Simulation summary

When a (11-20)-oriented BaIrSbO6 surface (P312, No. 149) (film thickness 10.6 Å) is calculated with vdW-DF-cx, the largest spin moment on one atom is 0.670 μB. When a N-on-O substitution (next to 3 Ca and 3 Cd) in Ca2CdO3 (P-3m1, No. 164) (substituted fraction x = 1/12) is calculated with r²SCAN (remark: doubtful: the run may have ended in a false, metastable or unconverged electronic or spin state), the largest spin moment on one atom is 0.481 μB. When a neutral Co-on-Pd antisite (next to 4 Fe, 6 Ni and 2 Pd) in Fe3CoPd2Ni6 (Pm) (24-atom cell) is calculated with HSEsol, the largest spin moment on one atom is 3.506 μB. When Te6Se17IO6 (P1, No. 1) is calculated with GGA-PBEsol (remark: doubtful: the moment doesn't fit the electron count, so bands are partly filled on this k-mesh), the largest spin moment on one atom is 0.151 μB. We ran r²SCAN on a neutral F vacancy in SrSnF6 (R-3) (32-atom cell) (remark: doubtful: differences from other cells or methods may come from unequal k-meshes, smearings or other settings) and found that its largest spin moment on one atom is 0.156 μB. When Rb2MnF5 (P4/mmm) is calculated with r2SCAN+rVV10, the largest spin moment on one atom is 3.402 μB. Measurements on it find an ordered moment of 3.3 μB (for Mn, neutron powder diffraction). We ran GGA-PBEsol on a (11-20)-oriented plutonium(III) oxysulfide surface (P-3m1, No. 164) (film thickness 7.6 Å) (remark: doubtful: the result may have an error that comes from the set-up or the analysis) and found that its largest spin moment on one atom is 4.132 μB. We ran r²SCAN on a neutral F vacancy in CaH2F4 (Fddd) (28-atom cell) (remark: doubtful: two programs disagree under PBEsol) and found that its largest spin moment on one atom is 0.322 μB. We ran HSE on a sheet of TiCo2Se3 (P21/m, No. 11) (2-layer stack) and found that its largest spin moment on one atom is 2.130 μB. We ran LDA+U on H4MnSOCl2 (C2, No. 5) and found that its largest spin moment on one atom is 4.188 μB. We ran PBEsol+U on a sheet of FeWO4Cl (P4/nmm, No. 129) (1L nanosheet) (remark: not the ground state) and found that its largest spin moment on one atom is 4.301 μB. We ran LDA on a (100)-oriented MnAg3S4 surface (I-42m, No. 121) (film thickness 5.6 Å) and found that its largest spin moment on one atom is 2.001 μB. When the (001) surface of MnCO3 (P2/c) (11.6 Å film) is calculated with HSE (remark: not the ground state), the largest spin moment on one atom is 4.462 μB. We ran GGA-PBEsol on a neutral vanadium self-interstitial in CsVI3 (P63/mmc, No. 194) (30-atom simulation cell) (remark: not the ground state; doubtful: two programs disagree under PBEsol) and found that its largest spin moment on one atom is 2.689 μB. When the (11-20) surface of KCrOsO6 (P312) (5.1 Å film) is calculated with HSE (remark: not the ground state), the largest spin moment on one atom is 0.939 μB. We ran GGA-PBEsol on the (101) surface of Tl2MnCl2Br4 (I4/mmm) (22.8 Å film) and found that its largest spin moment on one atom is 2.791 μB.